DFT results

According to SevenNet-l3i5 (machine-learned potential), CaCu₂In (Pmma) has a volume per atom of 19.7 Å³ per atom. According to r²SCAN, Nb₂Mo₃ (I4/mmm) has a volume per atom of 16.5 Å³ per atom. At the rev-vdW-DF2 level, Cs₄Ag₂TaNbSe₈ (F222) shows a volume per atom of 35.6 Å³ per atom. According to r²SCAN, ZB GaAs has a volume per atom of 22.8 Å³ per atom. As measured, it has a volume of 22.59 Å³/atom (diffraction). According to AM05, Cs2SiH6 (Fm-3m) has a volume per atom of 16.9 Å³ per atom. At the SCAN+rVV10 level, Ga₄P₃As (P3m1) shows a volume per atom of 20.7 Å³ per atom. According to r2SCAN+rVV10, Mo3Bi (Pm-3n) has a volume per atom of 17.2 Å³ per atom. According to MACE-MPA-0 (machine-learned potential), SrCaIn₄O₈ (F-43m) has a volume per atom of 15.4 Å³ per atom. At the vdW-DF2 level, LaAl₃ (R-3m) shows a volume per atom of 22.4 Å³ per atom. At the r²SCAN level, YTa3Al8 (R3m) shows a volume per atom of 16.6 Å³ per atom. According to GGA-PBEsol, BaCF (C2/m) (+1.2% biaxial strain in the (001) plane) has a volume per atom of 21.1 Å³ per atom. At the optB88-vdW level, Cu₂Al₂SeSTe₂ (C2) (-1.5% uniaxial deformation along [010]) shows a volume per atom of 24.2 Å³ per atom. At the SCAN+rVV10 level, MgHgO2 (R-3m) (+2% uniaxial strain along [1-100]) shows a volume per atom of 13.3 Å³ per atom. According to HSE, Ag4Al4S5O3 (P1) has a volume per atom of 18.4 Å³ per atom. At the MS-B86bl level, zinc-blende AlN shows a volume per atom of 10.6 Å³ per atom. When AlN (P63mc) is measured, the volume is 10.43 Å³/atom (diffraction). At the r²SCAN level, MgRuO₄F (C2/m) shows a volume per atom of 15.0 Å³ per atom.